When a two-dimensional (2D) nanosheet of dibismuth tritelluride [R-3m] (2-layer slab) is calculated with r2SCAN+rVV10, the VBM depth below vacuum is 5.30 eV. Experiment gives Bi2Te3 (R-3m) an ionisation energy of 5.3 eV (photoemission threshold).
When Br4CsK3 [Im-3m] is calculated with SevenNet-l3i5 (machine-learned potential), the isotropic aggregate VS is 1.424 km s⁻¹ and the θD from the mean sound velocity is 143.5 K.
We ran r2SCAN on a löllingite-type ruthenium diarsenide(010) slab (6.2 Å thick film) and found that its VBM depth below vacuum is 5.07 eV.
When C5GeSi6 [P1] is calculated with PBE, the DOS near EF (about ±0.4 eV) is 0.080 states/eV per atom.
We ran r2SCAN on an Al2As3Ga(010) slab [Imm2] (18.3 Å thick film) and found that its mean NN distance is 2.445 Å, its geometric slab thickness excluding atomic radii is 16.52 Å and its minimum interatomic distance is 2.419 Å.
We ran rev-vdW-DF2 on a neutral O vacancy (1-fold site) in H4CdZnO4 [P2/m] (30-atom cell, from the pure elements) and found that its E_form is 3.36 eV.
When a neutral Vac_Te center (next to 3 Pb and 3 Sn) in CdPbSnTe3 [P3m1] (24-site supercell) is calculated with rSCAN, the DOS near EF (about ±0.4 eV) is 0.227 states/eV per atom.
We ran r2SCAN+rVV10 on L12-ordered AgAu3 and found that its calculated VBM–CBM gap is 0.00 eV.
We ran MACE-MPA-0 (machine-learned potential) on Na2Li4MnCl8 [I4/mmm] and found that its isotropic aggregate VS is 2.442 km s⁻¹ and its θD from the mean sound velocity is 294.9 K.
We ran PBEsol on a fluorite-type cobalt disilicide(111) slab [Fm-3m] (15.3 Å thick film) and found that its surface energy is 1.70 J m⁻².
We ran LAK on TiGe2O6 [C2] (remark: doubtful: it includes the strain energy of another functional's geometry) and found that its formation energy referenced to the P3121 phases of GeO2 and TiO2 is -1.998 meV atom⁻¹.
When nickel monosilicide [Pmmn] is calculated with PBEsol, the DOS near EF (about ±0.4 eV) is 0.273 states/eV per atom.
When a two-dimensional (2D) nanosheet of BiInS3 is calculated with HSE06@PBE, the calculated largest energy gap near the Fermi level is 2.138 eV and the calculated HOMO-LUMO energy gap ΔEHL is 2.138 eV.
We ran PBE on the (11-20) surface of Mn2SbBi [P-6m2] (8.4 Å film) and found that its DOS near EF (about ±0.2 eV) is 0.572 states/eV per atom, its spin polarization ratio near the Fermi energy is -8.55 % and its largest atomic spin magnetic moment is 3.662 μB.
We ran PET-OMAD-S (machine-learned potential) on Cu2Se2Tl [I4/mmm] and found that its formation energy is -0.24 eV atom⁻¹. As measured, it has a formation enthalpy of -118.6 kJ/mol (298 K, EMF of cells with a Cu+ solid electrolyte).
When an O4SiSn(010) slab [Cmmm] (12.8 Å thick film) is calculated with LDA, the electron affinity is 5.95 eV.
We ran PBE on a neutral Sn-on-Cu antisite in CuAlSnO4 [Imma] (28-atom cell) and found that its mean outward NN displacement Δr around the defect is 0.109 Å and its maximum host-atom displacement Δr_max is 0.122 Å.
When a (001) film of HfC (about 9 Å thick, with Zr for the outermost Hf) is calculated with RPBE, the work function φ is 3.33 eV.
When the (11-20) surface of Al2NP [P3m1] (5.2 Å film) is calculated with PBEsol+D3, the electron affinity is 3.99 eV.
We ran rigid-ion Morse (force field) on MgO2Zn [P3m1] and found that its cell volume per atom is 11.8 Å^3/atom.
We ran LDA on AlGaIn3N8Sc2Y [Cm] and found that its density is 6.731 g/cc, its mean NN distance is 2.198 Å, its a-axis length is 20.70 Å, its unit-cell parameter b is 3.185 Å, its lattice constant c is 5.502 Å and its interaxial angle β in the conventional cell is 95.28 °.
We ran PBE on the (11-20) surface of NaYS2 [R-3m] (4.0 Å film) and found that its surface energy is 0.63 J m⁻².
When Al2AsSb [R3m] is calculated with PBEsol+D3, the calculated largest energy gap near the Fermi level is 0.326 eV and the calculated HOMO-LUMO energy gap ΔEHL is 0.326 eV.
When Al2GaInO6 [R3] is calculated with PBE (remark: doubtful), the harmonic mean of the directional hole effective masses is 1.732 m₀.
When a CdO2Zn(11-20) slab [R3m] (6.7 Å thick film) is calculated with PBEsol, the mean NN distance is 1.956 Å, the geometric slab thickness excluding atomic radii is 5.464 Å and the minimum interatomic distance is 1.856 Å.
When GeHfO8SiSn [I-4m2] is calculated with LDA (remark: doubtful), the harmonic mean of the directional hole effective masses is 1.793 m₀.
When the (11-20) surface of ScInO3 [R3c] (10.7 Å film) is calculated with LDA, the surface energy is 1.58 J m⁻².
When CoHfNiSi2 [I-4m2] is calculated with PBE, the cell volume per atom is 13.5 Å^3/atom.
When a neutral Ga-on-P antisite in zinc-blende GaP [F-43m] (32-atom cell) is calculated with PBE+D3(BJ) (remark: doubtful: the moment doesn't fit the electron count, so bands are partly filled on this k-mesh), the total spin magnetic moment of the cell is 0.888 μB and the largest atomic spin magnetic moment is 0.144 μB.
We ran PBEsol on a Fe2PdRu(110) slab [P4/mmm] (4.2 Å thick film) (remark: not the ground state) and found that its DOS near EF (about ±0.2 eV) is 1.527 states/eV per atom, its spin polarization ratio near the Fermi energy is 0.86 % and its largest atomic spin magnetic moment is 3.048 μB.
We ran PBE+D3(BJ) on Al2As4Ga3P [Cm] and found that its me* is 0.08 m₀.
When a sheet of AlGa2N3 [Fmm2] (3 layers) is calculated with PBEsol0, the calculated VBM–CBM gap is 4.05 eV. In the lab, AlGa2N3 (alloy, P63mc) shows a band gap of 4.09 eV (film, photoluminescence peak).